thortveitite (scandium disilicate), +2.4% biaxial strain in (001), no Poisson relaxation / HSE06+BSE / lowest direct exciton binding energy: 1.186 eV / lowest bright exciton energy: 5.463 eV / n_BSE(589 nm): 1.876 [experiment: unstrained Sc2Si2O7 (C2/m): refractive index 1.754 (at 589 nm, least principal value)]
Hf3TiC2N2 in P4/mmm, No. 123 / r²SCAN / enthalpy of formation: -1.5 eV atom⁻¹
ScPt2Ag in I4/mmm, No. 139 / PBEsol / electrical resistivity at 300 K: 8 micro-ohm cm
MgGa2GeN4 in Pmm2, No. 25 / r²SCAN (remark: without LO-TO splitting) / maximum zone-center phonon frequency (no LO-TO splitting): 776 cm-1
PbZrO3 in Ima2 / GW (G₀W₀@r2SCAN) / theoretical direct band gap: 2.849 eV
IrPdCuAl in F-43m, No. 216 / PBEsol / volume: 13 Å³ per atom
lithium thiogallate in I-42d, No. 122 / r2SCAN+SOC / reciprocal of the direction-averaged inverse hole effective mass: 0.622 m_0
Ba2MgRh in R3m, No. 160 / MACE-MPA-0 (machine-learned potential) / elastic tensor component C44: 3.84 GPa / polycrystalline Poisson's ratio ν (Hill average): 0.330 / polycrystalline longitudinal elastic wave velocity v_l: 2.062 km/s / transverse acoustic velocity v_T in polycrystalline form: 1.040 km/s / Debye temperature from elastic wave velocities: 101.7 K
Zn3CdO2S2 in C2, No. 5, biaxial ε_∥ = +3%, (001) plane / PBEsol / theoretical electronic band gap: 0.7 eV
PbGaAlS4 in P4/nbm, No. 125 / LDA (remark: doubtful: it includes the strain energy of another functional's geometry) / enthalpy of formation: -0.9 eV atom⁻¹
BePbS2 in Pmc21, No. 26 / B1WC / theoretical electronic band gap: 1.7 eV
Ga2Al2P3Sb in R3m, No. 160 / HLE17 / theoretical electronic band gap: 0.4 eV
LuRuZn2 in I4/mmm, No. 139 / OFR2 (remark: doubtful: it includes the strain energy of another functional's geometry) / enthalpy of formation: -0.3 eV atom⁻¹
KNaCa2Cl2Br4 in Amm2, No. 38 / r²SCAN / total (electronic + ionic) dielectric constant: 8
Be4CdZn3Se8 in P3m1 / PBEsol / enthalpy of formation: -0.7 eV atom⁻¹
In2Ga2AsSb3 in Pmm2, No. 25, +2% biaxial strain in (100), no Poisson relaxation / SG4 / wavenumber of the lowest-lying optical phonon at the Brillouin zone centre (negative if imaginary): 36.72 cm-1
AlBNP in P3m1, No. 156, at 15 gigapascals / mBJ / theoretical direct band gap: 2.587 eV
barium disilicide in P6/mmm, No. 191, uniaxial strain ε = +0.5% along [11-20] / PBEsol (remark: without LO-TO splitting) / maximum zone-center phonon frequency (no LO-TO splitting): 437 cm-1 [experiment: BaSi2 (orthorhombic, Pnma): highest zone-centre phonon 486 cm⁻¹ (film, Raman microscopy)]
CsGaTe2 in P-1 / PET-OMAD-S (machine-learned potential) (remark: doubtful) / wavenumber of the lowest-lying optical phonon at the Brillouin zone centre (negative if imaginary): 23.17 cm-1
Ga2O3 in Ia-3 / HSE06 / theoretical direct band gap: 4.451 eV [experiment: Ga2O3 (β, monoclinic, C2/m): smallest direct gap 4.76 eV]
ZnHg3Se4 in Amm2, No. 38 / PBEsol (remark: without LO-TO splitting) / maximum zone-center phonon frequency (no LO-TO splitting): 197 cm-1
RbH2PO3S in Cm, on the lattice of KH2PO3S / MS0 / theoretical electronic band gap: 5.7 eV
chalcopyrite cadmium silicon arsenide / PBEsol / elastic tensor component C44: 43.81 GPa / polycrystalline Poisson's ratio ν (Hill average): 0.294 / polycrystalline longitudinal elastic wave velocity v_l: 4.665 km/s / transverse acoustic velocity v_T in polycrystalline form: 2.520 km/s / Debye temperature from elastic wave velocities: 291.3 K
Sr2Zn3CdGe2Si2 in C2, No. 5 / r²SCAN (remark: doubtful: the cell and its end members may not have kept one structure) / mixing enthalpy with respect to I4mm SrZn2GeSi and I4mm SrCd2GeSi: 13.39 meV atom⁻¹